Simulation summary

formula; space group; system; method; result; experiment
BaGa₂H₂; P3̄m1; uniaxial [0001] strain of -3%; PBEsol; "density of states within about 0.2 eV of the Fermi level 0.046 states/eV per atom; energy relative to the unstrained cell 2.751 meV/atom; uniaxial stress, positive in tension -1.528 GPa"; -
SnGePb₄; P3m1; -; r2SCAN; "density of states within about 0.2 eV of the Fermi level 0.200 states/eV per atom; shear modulus (Hill average) 14.51 GPa; Young's modulus (Hill average) 38.18 GPa; elastic constant C11 55.28 GPa; elastic constant C12 22.41 GPa; elastic constant C13 24.17 GPa"; -
ZrSeTe; -; free-standing 2D crystal; LDA; "density of states within about 0.2 eV of the Fermi level 0.255 states/eV per atom; mean in-plane Young's modulus of the sheet 52.19 N/m"; -
Ba₂ScRuO₆; Fm3̄m; -; PBEsol; "density of states within about 0.2 eV of the Fermi level 0.259 states/eV per atom; spin polarisation near the Fermi level 26.05 %; largest spin moment on one atom 1.707 μB"; ordered moment 2.04 μB (for Ru, 3 K, neutron powder diffraction)
Hf5CN4; R-3m; -2.4% biaxial strain in the (0001) plane; r2SCAN; density of states within about 0.2 eV of the Fermi level 0.251 states/eV per atom; -
TaNbC₂; P6̄m2; under biaxial strain of +1.5% in the (0001) plane; r2SCAN; density of states within about 0.2 eV of the Fermi level 0.834 states/eV per atom; -
RuCoPtSi₆; P3m1; -; PW91; density of states within about 0.2 eV of the Fermi level 0.360 states/eV per atom; -
Mo; P63/mmc; at 6 GPa; r2SCAN; "density of states within about 0.2 eV of the Fermi level 1.152 states/eV per atom; mean Fermi velocity 5.510 10⁵ m/s"; -